{"compound": "orthorhombic GdRh2Si", "space_group": "Pnma, orthorhombic", "method": "r²SCAN", "volume [Å³/atom]": 16.8}
{"compound": "DyAgSb2", "space_group": "P4/nmm", "method": "GGA-PBE", "volume [Å³/atom]": 24.6, "experiment": "volume 23.78 Å³/atom (diffraction)"}
{"compound": "monoclinic LuHfNbO6", "space_group": "Cc, monoclinic", "method": "r²SCAN", "volume [Å³/atom]": 11.6}
{"compound": "KPt3B2", "space_group": "P6/mmm", "method": "r²SCAN", "volume [Å³/atom]": 14.6}
{"compound": "monoclinic KC2N3", "space_group": "Cm, monoclinic", "method": "r²SCAN", "volume [Å³/atom]": 13.4, "experiment": "KC2N3 (P21/c): volume 15.18 Å³/atom (diffraction)"}
{"compound": "trigonal PaO2I", "space_group": "P-3m1, trigonal", "method": "r²SCAN+rVV10", "volume [Å³/atom]": 18.9}
{"compound": "InGa3O3N2", "space_group": "P63mc", "method": "r²SCAN", "volume [Å³/atom]": 11.5}
{"compound": "orthorhombic Hf3Ni2Ir3B2", "space_group": "Pbam, orthorhombic", "method": "r²SCAN", "volume [Å³/atom]": 13.7}